DFT results

When NbRuO4 (space group Cmmm) is calculated with mBEEF, the volume per atom is 11.2 Å3/atom. When MgLu2SiO6 (space group I4/m) is calculated with MS-PBEl, the volume per atom is 10.1 Å3/atom. When GaIn3Te6 (space group R3) is calculated with GGA-PBEsol, the volume per atom is 30.7 Å3/atom. When Au2CdSiTe4 (space group I-42m) is calculated with MS1, the volume per atom is 30.2 Å3/atom. We ran LDA on Si3GeSn2 (space group I-4m2) ((001) in-plane biaxial strain of +3%) and found that its volume per atom is 25.6 Å3/atom. When La3SbBiAs (space group C2/c) is calculated with HSE06, the volume per atom is 33.6 Å3/atom. We ran GGA-PBEsol on ZnSnP2 (zinc tin phosphide) (space group P-4m2) ((001) in-plane biaxial strain of +1%) and found that its volume per atom is 22.5 Å3/atom. When AlAgCu2S4 (space group I-42m) is calculated with LDA, the volume per atom is 18.2 Å3/atom. When InPd3C (space group Pm-3m) is calculated with vdW-DF3-opt2, the volume per atom is 14.6 Å3/atom. When Ga4P2AsSb (space group P3m1) is calculated with MACE-MPA-0 (machine-learned potential), the volume per atom is 23.7 Å3/atom. As measured, unstrained GeO2 (P42/mnm) has a volume of 9.23 Å³/atom (diffraction). We ran PET-OMAD-S (machine-learned potential) on rutile GeO2 (space group P42/mnm) (+1% biaxial strain in the (110) plane) and found that its volume per atom is 9.6 Å3/atom. When Nb5TaS6 (space group P-31m) is calculated with MACE-MPA-0 (machine-learned potential), the volume per atom is 15.7 Å3/atom. When TlKH2F4 (space group I422) is calculated with MS1, the volume per atom is 15.0 Å3/atom. When AlGa2Ni2 (space group P-3m1) is calculated with SOGGA, the volume per atom is 13.3 Å3/atom. When AlGa2InP4 (space group P3m1) is calculated with GFN1-xTB (tight binding), the volume per atom is 22.9 Å3/atom. We ran GGA-PBEsol on Ag2Si (space group P4/nmm) and found that its volume per atom is 16.8 Å3/atom. We ran HSE06 on Nb2CoSi2 (space group Immm) and found that its volume per atom is 13.8 Å3/atom. When Ca2Cu2BiAs (space group P-6m2) is calculated with HISS, the volume per atom is 22.7 Å3/atom. We ran r²SCAN on NbTl2FrSe2S2 (space group Fmm2) and found that its volume per atom is 33.7 Å3/atom. In the lab, ZnO (P63mc) shows a volume of 11.90 Å³/atom (293 K, diffraction). We ran LDA on wurtzite ZnO (space group P63mc) and found that its volume per atom is 11.4 Å3/atom. We ran r2SCAN+rVV10 on Ba2YPdO6 (space group Fm-3m) and found that its volume per atom is 14.4 Å3/atom. We ran PET-OMat-S (machine-learned potential) on Zn2NaRbP2 (space group P-3m1) and found that its volume per atom is 23.7 Å3/atom. When BaBO3 (space group P1) is calculated with LDA, the volume per atom is 14.7 Å3/atom. We ran r²SCAN on MoCa2O5 (space group C2) and found that its volume per atom is 15.0 Å3/atom. We ran HISS on InGa5B2Sb8 (space group R3m) (-2% uniaxial strain along [11-20]) and found that its volume per atom is 26.0 Å3/atom. We ran LDA on BaSrIn2O6 (space group Fm-3m) and found that its volume per atom is 14.0 Å3/atom. We ran GAM on 2H-AlAuO2 (space group P6_3/mmc) and found that its volume per atom is 11.8 Å3/atom. Measurements on unstrained CdS (F-43m) find a volume of 24.81 Å³/atom (diffraction). When rocksalt cadmium sulfide ((111) in-plane biaxial strain of +2%) is calculated with GGA-PBEsol, the volume per atom is 20.2 Å3/atom. When PtRb2Se2 (space group Immm) ((100) in-plane biaxial strain of +1.2%) is calculated with SOGGA, the volume per atom is 28.9 Å3/atom. Experiment gives SiS2 (I-42d) a volume of 21.34 Å³/atom (diffraction). When tetragonal silicon disulfide is calculated with PET-OMAD-S (machine-learned potential), the volume per atom is 21.8 Å3/atom. We ran GGA-PBEsol on MgCd3Se2Te2 (space group Amm2) and found that its volume per atom is 30.7 Å3/atom. We ran r2SCAN+rVV10+SOC on WCs2O2S2 (space group C2/c) and found that its volume per atom is 27.7 Å3/atom.